First-principles data

At the HSE03 level, GaAlAs2 (P3m1, no. 156) shows a theoretical band gap of 1.41 eV.
At the GLLB-SC level, Cd3ZnSe4 (Cm) (-1% biaxial strain in the (010) plane) shows an electron effective mass of 0.11 m_e.
At the PBEsol level, FeCo7 (P-6m2, no. 187) (+1.6% biaxial strain in the (0001) plane) shows a magnetic moment of 1.65 μB/atom.
At the PBE level, Zn2SSe (P-4m2, no. 115) (+2% biaxial strain in the (001) plane) (remark: without LO-TO splitting) shows a highest zone-center phonon of 261 cm-1.
According to PBEsol, SnH4 (Cmcm) has a density of states within about 0.2 eV of the Fermi level of 0.142 states/eV per atom.
At the PBE level, HfNbV2O8 (C2/m) (-1.2% biaxial strain in the (100) plane) shows a magnetic moment of 0.25 μB/atom.
According to PBEsol, Mg5Zn2O7 (R-3m, no. 166) has a hole mass (harmonic mean over directions) of 1.175 m_e, a shear modulus (Hill average) of 101.0 GPa, a Young's modulus (Hill average) of 252.3 GPa, an elastic constant C11 of 322.1 GPa and an elastic constant C12 of 95.43 GPa.
At the rev-vdW-DF2 level, Mo3ReS4Te4 (Pm) (+1.6% biaxial strain in the (001) plane) shows a volume of 21.7 Å³/atom.
At the LDA level, AuAl (R-3m, no. 166) shows a density of states within about 0.2 eV of the Fermi level of 0.343 states/eV per atom, a mean Fermi velocity of 10.71 10⁵ m/s and an energy relative to the Cmmm structure of -6.52 meV/atom.
According to LDA, HfSSe (R3m, no. 160) (remark: doubtful: the gap is so narrow that the bands may be crossed or inverted) has a theoretical band gap of 0.12 eV.
According to PET-OMAD-S (machine-learned potential), Ti2ZnN2 (P4mm, no. 99) (remark: without LO-TO splitting) has a highest zone-center phonon of 655 cm-1.
According to PBEsol, HfVN2F2 (Pm) (+1.5% shear strain between [100] and [010]) has a magnetic moment of 0.17 μB/atom.
According to rSCAN, rock-salt lithium chloride (Fm-3m, no. 225) has a volume of 16.7 Å³/atom. As measured, it has a volume of 17.00 Å³/atom (diffraction).
According to PBE, La2C3 (I-43d) (-0.5% uniaxial strain along [111]) (remark: doubtful: the cells may differ in a second way, such as a distortion that only some of them made, so their differences needn't come from the stated change) has a lattice constant a of 8.828 Å, a density of 6.061 g/cm³, a mean distance to the nearest neighbour of 1.874 Å and a mean transverse strain of 0.423 %. Experimentally, unstrained La2C3 (I-43d) has a = 8.79 Å (5 K, neutron powder diffraction) and a density of 6.08 g/cm³.
At the PBEsol level, TiMo3Co8 (P-4m2) shows a density of 9.605 g/cm³, a mean distance to the nearest neighbour of 2.427 Å, a lattice constant a of 4.623 Å, a lattice constant c of 6.529 Å and a mean distance from the Mo site to its 16 nearest neighbours of 2.737 Å.
According to r2SCAN, Ni3CuSn2 (P-6m2) has a formation energy of -0.01 eV/atom.